| Crystal | Symmetry | expt. | Theory | Cell volume per atom [Å³ per atom] |
|---|---|---|---|---|
| Co21Ni2Pt | Immm | - | DFT (PBEsol) | 10.6 |
| CrIr | P4/mmm | - | vdW-DF3-opt1 | 12.9 |
| Mn3C2 | #167 | - | DFT (PBEsol) | 9.0 |
| AgRaLiAs2 | #119 | - | DFT (r2SCAN) | 23.7 |
| TiHf3C3N | #38 | - | DFT (r2SCAN) | 11.7 |
| MgSc3Ru2 | P4/mmm | - | PET-MAD-S 1.6 (machine-learned potential) | 18.9 |
| AuCo3N | #221 | - | DFT (r2SCAN) | 11.2 |
| half-Heusler CdNaAs | - | CdNaAs (Pnma): volume = 22.71 Å³/atom (diffraction) | hybrid DFT (HSE06) | 23.5 |
| ordered SbGaS0.5Te2.5 | #8 | - | r2SCAN+D3(BJ) | 28.9 |
| Cu5Ni | #12 | - | MACE-MPA-0 (machine-learned potential) | 11.8 |
| ordered AlP0.5As0.5 | #11 | - | PET-OMAD-S (machine-learned potential) | 22.4 |
| ordered InGaSn0.5Ge0.5Te3 | #38 | - | DFT (LDA) | 27.1 |